{"formula": "bcc Ta", "experiment": "volume = 18.01 Å³/atom (diffraction)", "xc": "optB88-vdW", "volume per atom [Å^3/atom]": 18.2}
{"formula": "MgZn₂S₃", "sg": "P3m1", "case": "Te_S (site 5 of 6), 1/24 substitution", "xc": "PBE+D3(BJ)", "remark": "doubtful: it includes the strain energy of another functional's geometry", "substitution energy E_sub [eV]": 2.04}
{"formula": "ZrTa3C4", "sg": "Pm-3m", "xc": "PBEsol", "mass density [g/cm^3]": 12.49, "average distance from each atom to its closest neighbor [angstrom]": 2.246, "unit cell dimension a [angstrom]": 4.493, "average nearest-neighbor distance around Ta (CN = 6) [angstrom]": 2.246, "average nearest-neighbor distance around Zr (CN = 6) [angstrom]": 2.246}
{"formula": "IrAsI", "sg": "P3m1", "case": "sheet, 4 layers", "xc": "PBE+D3(BJ)", "cleavage energy [J/m2]": 0.82}
{"formula": "Ti₄HgPbC₂", "sg": "P6̄m2", "xc": "PBEsol", "enthalpy of formation [eV per atom]": -0.68}
{"formula": "byströmite (MgSb₂O₆)", "case": "V_Mg⁰, 36-atom host supercell, chemical potentials taken from the elemental phases", "xc": "PW91", "remark": "doubtful: it includes the strain energy of another functional's geometry", "energy of formation [eV]": 9.90}
{"formula": "Ta₂NbGe₆", "sg": "C222", "xc": "PW91", "calculated energy gap [eV]": 0.00}
{"formula": "ordered YSc₂Al₀.₅Ga₀.₅N₄", "sg": "P1", "xc": "PBEsol", "volume per atom [Å^3/atom]": 11.5}
{"formula": "W3Mo2", "sg": "Fmmm", "case": "(010) surface, 8.9 Å film", "xc": "PBEsol", "specific surface energy [J/m2]": 3.38}
{"formula": "Hf₅CN₄", "sg": "Immm", "case": "V_N⁰ (site 2 of 2), simulation box of 30 atoms", "xc": "PBE", "N(E) within ~0.4 eV of EF [states/eV per atom]": 0.277}
{"formula": "(001)-oriented tetragonal LaC₂ surface", "sg": "I4/mmm", "case": "film 13.1 angstroms in thickness", "xc": "PBE+rVV10L", "N(E) within ~0.2 eV of EF [states/eV per atom]": 0.339}
{"formula": "KMg₂Zn₂AsO₃", "sg": "Amm2", "xc": "PBE", "enthalpy of formation [eV per atom]": -1.35}